First-principles data

Formula, Space group, Case, expt., Method, Remark, Result
Zr4Nb2C3N3, "P3m1, trigonal", -, -, DFT-PBE, doubtful: it includes the strain energy of another functional's geometry, total energy with respect to the P-3m1 configuration with 33% unlike-atom pairs 0.850 meV/atom
MnP-type palladium monosilicide, -, -, "density = 7.693 g/cm³ (MnP type, X-ray density), a = 5.599, b = 3.381, c = 6.133 Å (diffraction, on the paper's own axes)", DFT-PBE, -, mass per unit volume 7.421 g/cm^3; average nearest-neighbor distance 2.456 Å; unit-cell parameter a 5.613 Å; length of lattice vector b 3.471 Å; c-axis length 6.180 Å; mean Pd-site bond distance (CN = 10) 2.683 Å
AgCuBr2, P3m1, +0.5% biaxial strain in the (0001) plane, -, GFN1-xTB (tight binding), doubtful, hole conductivity effective mass (directional harmonic mean) 2.879 mₑ
WSSe, "P3m1, trigonal", "uniaxially strained by +1.5% along [11-20], zero transverse strain", -, GFN1-xTB (tight binding), -, electron effective mass 0.56 mₑ
sodium aluminum hydride (NaAlH4), "I-4m2, tetragonal", -, -, rSCAN, -, computed min. direct gap 2.766 eV
ordered Hf0.5Zr0.5GeO4, "I-4, tetragonal", "uniaxially strained by +1% along [110], zero transverse strain", -, DFT-PBE, doubtful, electron effective mass 0.80 mₑ
beta-InSe, P63/mmc, -3% biaxial strain in the (0001) plane, "unstrained InSe (P63/mmc): band gap = 1.34 eV (12 K, photoluminescence)", r2SCAN+D3(BJ)-ATM, -, computed min. direct gap 1.454 eV
3R-tantalum(IV) sulfide, -, -, -, PBE+D3(BJ), -, compression modulus 58 GPa